First-principles data

We ran PET-MAD-S 1.6 (machine-learned potential) on BaSrHfTiO6 (Pmm2) and found that its mean atomic volume is 13.4 Å^3/atom.
When Zn4SSeTe2 (Pm) is calculated with PET-OMat-S+D3(BJ) (machine-learned potential), the incompressibility is 54 GPa.
We ran GW (G0W0@PBEsol) on ZrTiO4 (Cmmm) (-2.4% biaxial strain in the (100) plane, other dimensions held) and found that its calculated E_gap is 3.73 eV. Experimentally, unstrained ZrTiO4 (alloy, Pbcn) has a band gap of 3.65 eV (diffuse reflectance at room temperature).
When In2AlGaO6 (R3) (+2% biaxial strain in the (0001) plane) is calculated with HSE06@PBE, the calculated E_gap is 3.49 eV.
We ran PBE+D3(BJ) on Ga4TeSe2S (P3m1) and found that its incompressibility is 30 GPa.
When Ti3MoSi4 (Pmmm) is calculated with PET-MAD-S 1.6 (machine-learned potential), the wavenumber of the lowest-lying optical phonon at the Brillouin zone centre (negative if imaginary) is -75.09 cm⁻¹.
We ran PBEsol on RuZrTiN3 (P3m1) (on the lattice of HfZrTiN3) and found that its density of states within about 0.2 eV of the Fermi energy is 0.487 states/eV per atom.
When Hf2TiN2O (I4/mmm) is calculated with r²SCAN, the density of states within about 0.2 eV of the Fermi energy is 0.465 states/eV per atom.
When GeTi2O6 (C2) is calculated with PBE, the average Ti-site bond length (4 nearest neighbors) is 1.818 Å.
We ran SevenNet-l3i5+D3(BJ) (machine-learned potential) on SrAl6ZrO12 (C2) and found that its mean atomic volume is 12.0 Å^3/atom.
When Pb2HgSTe2 (P3m1) is calculated with PBE, the average electron effective mass is 0.11 m₀.
We ran AM05 on TaMo3C4 (Pm-3m) (remark: doubtful) and found that its density of states within about 0.2 eV of the Fermi energy is 0.551 states/eV per atom and its elastic constant C11 is 754.5 GPa.
When rock-salt SrTe (Fm-3m) is calculated with r²SCAN, the average electron effective mass is 0.36 m₀.
When In2Al2N3Sb (P3m1) is calculated with LDA, the calculated E_gap is 0.00 eV.
When LaYTe6 (Amm2) (-0.5% biaxial strain parallel to (001)) is calculated with PBE+D3(BJ), the density of states within about 0.2 eV of the Fermi energy is 0.239 states/eV per atom, the strain energy per atom is 0.598 meV atom⁻¹ and the avg. in-plane stress (+ = tension) is -0.763 GPa.
We ran PET-OMat-S (machine-learned potential) on Sn2C3Si3 (Pm) (remark: without LO-TO splitting) and found that its highest-frequency Γ mode without LO–TO splitting is 1071 cm⁻¹.
When V3Se4 (C2/m) is calculated with PBE, the magnetic moment is 0.29 μ_B/atom.
We ran LDA on cadmium sulphide (CdS) (Cmc2_1) and found that its mean atomic volume is 24.2 Å^3/atom. Experiment gives CdS (F-43m) a volume of 24.81 Å³/atom (diffraction).
We ran PBE on MoOS (F-43m) (+3.6% shear strain between [001] and [110]) and found that its mean nearest-neighbour (NN) spacing is 2.354 Å, its minimum first-shell distance around Mo is 2.335 Å and its d_max from Mo to its first coordination shell is 2.462 Å.
We ran r²SCAN on a sheet of WMoTe4 and found that its average electron effective mass is 0.39 m₀.
When HfWTi2O8 (Imm2) (-2.4% [010] uniaxial strain) is calculated with r²SCAN, the magnetic moment is 0.17 μ_B/atom.
When Na4SiCO6 (C2) (external pressure of 8 GPa) is calculated with PBE, the mean atomic volume is 12.0 Å^3/atom.
When CdZnSn2O6 (R3) (-2.4% biaxial strain parallel to (0001)) is calculated with PET-OMAD-S (machine-learned potential), the strain energy per atom is 14.01 meV atom⁻¹ and the avg. in-plane stress (+ = tension) is -7.690 GPa.
We ran PBEsol0 on WMoSTe3 (P3m1) (+1% biaxial strain parallel to (0001)) (remark: doubtful: the step to a band edge, which was taken from another method's bands, may not hold here) and found that its calculated E_gap is 1.10 eV.
We ran LDA+SOC on WMo3Te8 (Pm) and found that its density of states within about 0.4 eV of the Fermi energy is 0.354 states/eV per atom.
When Pt3SSe5 (R3) (+1.5% biaxial strain parallel to (0001)) is calculated with PBE+D3(BJ), the strain energy per atom is 5.359 meV atom⁻¹ and the avg. in-plane stress (+ = tension) is 2.900 GPa.
We ran PBEsol on Zn2SSe (P3m1) (-2.25% [0001] uniaxial strain) and found that its average transverse strain is 0.598 %.
We ran PET-MAD-S 1.6+D3(BJ) (machine-learned potential) on a sheet of In3Al2GaSe6 (biaxial in-plane strain ε = +1.5%) and found that its strain energy per atom is 3.786 meV atom⁻¹ and its mean in-plane stress (σ_xx + σ_yy)/2 (negative in compression) is 1.198 N/m.
When SnSi5 (P3m1) (+0.5% biaxial strain parallel to (0001)) is calculated with PBE, the mean atomic volume is 22.9 Å^3/atom.
When HfTaC2 (P4/mmm) is calculated with r²SCAN, the wavenumber of the lowest-lying optical phonon at the Brillouin zone centre (negative if imaginary) is 157.8 cm⁻¹.
We ran RPBE on Bi2RuFeO6 (Cm) and found that its density of states within about 0.2 eV of the Fermi energy is 0.492 states/eV per atom, its near-E_F spin polarization is -74.88 % and its largest local spin magnetic moment μ_spin is 3.519 μ_B.
We ran PBE on ruthenium tetraboride (RuB4) (Pnnm) (external pressure of 6 GPa) and found that its lattice parameter along the a axis is 4.724 Å, its lattice parameter b is 5.518 Å, its cell length c is 3.093 Å, its mass per unit volume is 5.944 g/cm^3, its mean nearest-neighbour (NN) spacing is 1.800 Å and its minimum first-shell distance around Ru is 2.095 Å.